* rhombohedral SnPbSe<sub>2</sub>Te (#160), isolated sheet, 1-layer: rVV10 electronic DOS in a window of about ±0.2 eV centered on the Fermi energy 0.482 states/eV per atom
* magnesium telluride, (110) surface slab, ~12 Å thick, outermost Te replaced by S: DFT-PBEsol calculated minimum direct band gap 0.787 eV
* HfGeO4 (Cmmm), (100) surface, 9.8 Å film: DFT-PBEsol ionization energy 7.72 eV
* orthorhombic SnGeSe<sub>2</sub> (#26), isolated sheet, 2L: HSEsol calculated E<sub>g</sub> 1.28 eV
* trigonal niobium subcarbide (#164), (10-10) facet, slab thickness = 21.7 Å: DFT-PBE ⟨d<sub>NN</sub>⟩ 2.178 Å, z<sub>max</sub> − z<sub>min</sub> of the slab's atomic positions 20.33 Å, smallest interatomic separation 2.100 Å
* hexagonal Co<sub>3</sub>Ti<sub>3</sub>SiGe<sub>2</sub> (#174): MACE-MPA-0 (machine-learned potential) cell volume per atom 13.5 Å³/atom
* hexagonal YLa<sub>3</sub> (#194), Ca dopant on an Y site, substitution level 1/6: WC (remark: doubtful: it includes the strain energy of another functional's geometry) ΔE<sub>sub</sub> 0.11 eV
* SnGeBi2Sb2Te8 (P2): DFT-PBE heat of formation -0.09 eV per atom
* A-type scandium(III) oxide, (0001) facet, slab thickness = 11.1 Å: DFT (LDA) calculated minimum direct band gap 3.956 eV; vs lab value: bulk Sc2O3 (Ia-3): band gap = 6.0 eV (approximate)
* trigonal Cd<sub>2</sub>SeTe (#156), (11-20) facet, slab thickness = 6.7 Å: HSE06@PBE calculated E<sub>g</sub> 2.38 eV
* tetragonal InScN<sub>2</sub> (#123), (110) facet, slab thickness = 11.4 Å: PBE0 calculated minimum direct band gap 2.301 eV
* monoclinic AlGa<sub>2</sub>SbAs<sub>2</sub> (#8): rVV10 (remark: doubtful: it includes the strain energy of another functional's geometry) ΔE<sub>mix</sub> vs. Cm Ga<sub>2</sub>AlSb<sub>3</sub> and Cm Ga<sub>2</sub>AlAs<sub>3</sub> 19.45 meV/atom
* triclinic Mo<sub>2</sub>WCrO<sub>12</sub> (#1): revTPSS (remark: doubtful: it includes the strain energy of another functional's geometry) heat of formation -1.71 eV per atom
* potarite (PdHg) (P4/mmm), (110) surface, 12.7 Å film: DFT-r2SCAN (remark: doubtful: it includes the strain energy of another functional's geometry) surface energy 0.78 J/m^2
* zinc-blende aluminum nitride, (110) facet, slab thickness = 4.7 Å: DFT-HSE06 calculated minimum direct band gap 3.314 eV; vs lab value: AlN (F-43m): smallest direct gap = 5.93 eV (film, spectroscopic ellipsometry)
* trigonal Al<sub>2</sub>BAs<sub>3</sub> (#156), (11-20) facet, slab thickness = 5.8 Å: DFT-HSE06 (remark: doubtful: the step to a band edge, which was taken from another method's bands, may not hold here) calculated minimum direct band gap 0.747 eV